Computed values

At the DFT-LDA level, CdHgS₂ (Pmn2₁) (remark: doubtful: the gap is so narrow that the bands may be crossed or inverted) shows a computed band gap of 0.1 eV. At the HSE06@PBE level, Ag₂InGaTe₄ (I4̄) shows a computed band gap of 1.0 eV. Experiment gives AgGa0.5In0.5Te2 (alloy, I-42d) a band gap of 1.14 eV (film, optical absorption). According to PW91, the (001) face of MgZr₂O₅ (Cmcm) (film thickness 15.6 Å) has a computed band gap of 3.8 eV. According to DFT (PBE), CoNiPd₂Ge₂Si₂ (Pm) has a computed band gap of 0.0 eV. According to DFT (PBE), a (110) film of GaSb (about 13 Å thick) has a computed band gap of 0.4 eV. According to DFT (PBE), the (001) face of rock-salt ZnO (film thickness 17.1 Å) has a computed band gap of 0.9 eV. In the lab, ZnO (phase not stated) shows a band gap of 3.4 eV (intrinsic, undoped). At the HSE06@PBE level, the (0001) face of layered hexagonal AlN (film thickness 8.4 Å) shows a computed band gap of 4.5 eV. Experimentally, bulk AlN (P63mc) has a band gap of 6.1 eV (direct). According to HSE06 hybrid DFT, CaMgGe (F4̄3m) has a computed band gap of 1.1 eV. According to PBEsol0, Rb₅Ca₂As₃ (I4/mmm) has a computed band gap of 1.0 eV. At the AM05 level, the (100) face of PtCu₅ (C2/m) (film thickness 20.9 Å) shows a computed band gap of 0.0 eV. According to DFT-LDA, the (100) face of Pb₂SSe (Pmn2₁) (film thickness 4.3 Å) has a computed band gap of 1.4 eV. When bulk PbS0.5Se0.5 (alloy, Fm-3m) is measured, the band gap is 0.33 eV (300 K). According to HSE06@PBE, an isolated sheet of PtZnO₂ (P4/nmm) (2-layer-thick film) has a computed band gap of 2.2 eV.